| Crystal | Symmetry | System | Method | Remark | Mean atomic volume [A^3/atom] | measured |
|---|---|---|---|---|---|---|
| ordered Ga$_{0.5}$Al$_{0.5}$P | P3m1, #156 | at 4 GPa | PET-OMAD-S (machine-learned potential) | - | 19.4 | - |
| SnSi3C4 | P-43m | -1% uniaxial strain along [111] | PET-MAD-S 1.6 (machine-learned potential) | - | 11.6 | - |
| C3 N1 Ti4 | Pm$\bar{3}$m, #221 | - | PBE | - | 10.0 | - |
| N5 Nb1 Ti2 Zr2 | C2/m, #12 | - | r2SCAN | - | 10.8 | - |
| Cu2 Ga1 In1 O4 | P$\bar{3}$m1, #164 | - | WC | - | 12.5 | - |
| P2 Pb1 Si1 | P3m1, #156 | -1.5% biaxial strain in the (0001) plane | PBE+D3(BJ) | - | 24.7 | - |
| O1 Te1 Zr1 | F$\bar{4}$3m, #216 | - | r2SCAN | - | 21.5 | - |
| cubic Cs3AlF6 | Fm-3m | - | PET-MAD-S 1.6 (machine-learned potential) | - | 19.8 | volume = 20.26 Å³/atom (diffraction) |
| Ba2 Cu3 O8 Y1 | P4/mmm, #123 | -2% biaxial strain in the (001) plane | r2SCAN | - | 12.0 | - |
| Pb4SSeTe2 | Pmm2 | +1.6% biaxial strain in the (010) plane | PET-OMAD-S (machine-learned potential) | - | 31.2 | - |
| Gd2 O2 Sb1 | I4/mmm, #139 | - | LAK | - | 21.0 | - |
| rock-salt VO | Fm-3m | - | PBEsol | not the ground state; doubtful | 8.8 | volume = 8.57 Å³/atom (diffraction) |
| In3Al2P5 | I-4m2 | - | PET-OMat-S (machine-learned potential) | - | 24.0 | - |
| Hf1 La2 O6 Zn1 | Fm$\bar{3}$m, #225 | - | MACE-MPA-0+D3(BJ) (machine-learned potential) | - | 13.1 | - |
| Ni3 Pd2 Pt1 Si3 | Amm2, #38 | -1.6% biaxial strain in the (010) plane | PET-OMAD-S (machine-learned potential) | - | 12.2 | - |
| Ag1 K2 Sb1 | Cmcm, #63 | - | PBE+U | - | 35.3 | Ag1 K2 Sb1 (C2221): volume = 33.97 Å³/atom (diffraction) |
| SiGe5N8 | Pm | -0.75% biaxial strain in the (010) plane | r2SCAN | - | 11.9 | - |
| Ga1 In3 P3 Sb1 | Pm, #6 | - | PBEsol | - | 26.1 | - |
| KLuS2 | R-3m | -3% biaxial strain in the (10-10) plane | r2SCAN | - | 23.6 | unstrained KLuS2 (R-3m): volume = 24.61 Å³/atom (301 K, diffraction) |
| Nb3CrCo2B | Fd-3m | - | PBE | - | 13.7 | - |
| AuInSTe | I212121 | - | PBEsol | - | 27.8 | - |
| VNb2TaO8 | P2/m | +1% uniaxial strain along [100] | MACE-MPA-0 (machine-learned potential) | - | 12.2 | - |
| Ba2 S6 Ti1 V1 | P$\bar{3}$m1, #164 | +0.75% uniaxial strain along [11-20] | PET-OMAD-S (machine-learned potential) | - | 21.4 | - |
| LiScO2 | Pnma | - | r2SCAN | - | 11.7 | - |
| Al6 Ti1 W1 | C2/m, #12 | +3% uniaxial strain along [010] | PET-MAD-S 1.6 (machine-learned potential) | - | 15.4 | - |
| Sr2TaSnO6 | P4/mmm | - | MACE-MPA-0 (machine-learned potential) | - | 14.1 | - |
| Ir1 Pt2 Ru1 Si4 | Pm, #6 | at 12 GPa | PBE | - | 13.9 | - |
| Ag1 Al1 Pt1 Rh1 | Pmmm, #47 | - | PBEsol | - | 14.6 | - |
| Al2 La1 O6 Yb1 | P$\bar{3}$m1, #164 | at 10 GPa | CHGNet 0.3.0+D3(BJ) (machine-learned potential) | - | 11.8 | - |
| TaNb2N3 | C2/m | at 7.5 GPa | PET-MAD-S 1.6 (machine-learned potential) | - | 10.5 | - |
| WGeSi | Cm | +3% uniaxial strain along [010] | SevenNet-0 (machine-learned potential) | - | 14.8 | - |
| MgZnO2 | R3m | +1.6% biaxial strain in the (0001) plane | PBE | - | 12.5 | - |